{"compound": "B2 AuMn", "space_group": "Pm-3m", "method": "DFT-PBE", "remark": "not the ground state", "mean atomic volume [Å³ per atom]": 16.6}
{"compound": "PrN", "space_group": "Fm-3m", "system": "+1% biaxial strain in the (001) plane", "method": "DFT (r2SCAN)", "remark": "doubtful: the cell isn't fully relaxed", "mean atomic volume [Å³ per atom]": 16.5, "expt.": "unstrained PrN (Fm-3m): volume 17.07 Å³/atom (diffraction)"}
{"compound": "KCs2AsI6", "space_group": "Fm-3m", "method": "PET-OMat-S (machine-learned potential)", "mean atomic volume [Å³ per atom]": 49.6}
{"compound": "SrSnO3", "space_group": "Imma", "system": "+0.75% biaxial strain in the (001) plane", "method": "MACE-MPA-0+D3(BJ) (machine-learned potential)", "mean atomic volume [Å³ per atom]": 13.6, "expt.": "unstrained SrSnO3 (Pnma): volume 13.07 Å³/atom (diffraction)"}
{"compound": "sphalerite zinc selenide", "method": "DFT-PBE", "mean atomic volume [Å³ per atom]": 23.8, "expt.": "volume 22.76 Å³/atom (diffraction)"}
{"compound": "Mo4Se5Te3", "space_group": "Pm", "method": "PBE+D3(BJ)", "mean atomic volume [Å³ per atom]": 21.5}
{"compound": "Pd3Au3Sn2", "space_group": "Pmm2", "method": "PET-OMat-S (machine-learned potential)", "mean atomic volume [Å³ per atom]": 17.9}
{"compound": "Ni2CoRuSi8", "space_group": "P2/m", "method": "DFT-PBE", "mean atomic volume [Å³ per atom]": 13.7}
{"compound": "YAg4In", "space_group": "F-43m", "method": "DFT (LDA)", "mean atomic volume [Å³ per atom]": 18.7}
{"compound": "MoW3", "space_group": "R-3m", "method": "DFT-PBE", "mean atomic volume [Å³ per atom]": 16.1}
{"compound": "arsenic triselenide", "space_group": "C2/m", "system": "under biaxial strain of +1.5% in the (100) plane", "method": "PBE+D3(BJ)", "mean atomic volume [Å³ per atom]": 23.4, "expt.": "unstrained As2Se3 (C2/m): volume 23.13 Å³/atom (diffraction)"}
{"compound": "Ba2ZrTiO6", "space_group": "Pmm2", "system": "+1% biaxial strain in the (001) plane", "method": "DFT-PBE", "mean atomic volume [Å³ per atom]": 14.5}
{"compound": "CuAl", "space_group": "Pm-3m", "method": "PET-OMAD-S (machine-learned potential)", "mean atomic volume [Å³ per atom]": 12.9, "expt.": "CuAl (C2/m): volume 14.03 Å³/atom (diffraction)"}
{"compound": "SnGeS3Se", "space_group": "Ima2", "system": "under biaxial strain of +1.5% in the (001) plane", "method": "PET-OMAD-S (machine-learned potential)", "mean atomic volume [Å³ per atom]": 22.3}
{"compound": "lanthanum aluminate", "space_group": "P3m1", "method": "RPBE", "mean atomic volume [Å³ per atom]": 14.3, "expt.": "LaAlO3 (Pm-3m): volume 11.11 Å³/atom (diffraction)"}
{"compound": "Sn4S2SeTe", "space_group": "Pm", "system": "under biaxial strain of +0.5% in the (100) plane", "method": "rev-vdW-DF2", "mean atomic volume [Å³ per atom]": 27.9}
{"compound": "CoBN2", "space_group": "P-6m2", "method": "rVV10", "mean atomic volume [Å³ per atom]": 11.3}
{"compound": "AlBNP", "space_group": "P-6m2", "system": "under biaxial strain of -2% in the (0001) plane", "method": "PBE+D3", "mean atomic volume [Å³ per atom]": 14.3}
{"compound": "WRu3O8", "space_group": "R-3", "method": "PET-OMAD-S (machine-learned potential)", "mean atomic volume [Å³ per atom]": 9.6}
{"compound": "Pb2SeTe", "space_group": "P4/mmm", "system": "uniaxially strained by +1.5% along [110]", "method": "PET-OMAD-S (machine-learned potential)", "mean atomic volume [Å³ per atom]": 31.5}
{"compound": "TiPt4Si3", "space_group": "Pm", "system": "under biaxial strain of -2.4% in the (010) plane", "method": "MACE-MPA-0 (machine-learned potential)", "mean atomic volume [Å³ per atom]": 15.6}
{"compound": "Ge3Si", "space_group": "P3m1", "system": "uniaxially strained by +3.6% along [11-20]", "method": "DFT-PBEsol", "mean atomic volume [Å³ per atom]": 22.6}
{"compound": "TaWS4", "space_group": "P-3m1", "method": "PBE+D3(BJ)", "mean atomic volume [Å³ per atom]": 18.1}
{"compound": "Ti5NbO12", "space_group": "C2/m", "system": "under biaxial strain of -1.6% in the (001) plane", "method": "GFN1-xTB (tight binding)", "mean atomic volume [Å³ per atom]": 9.2}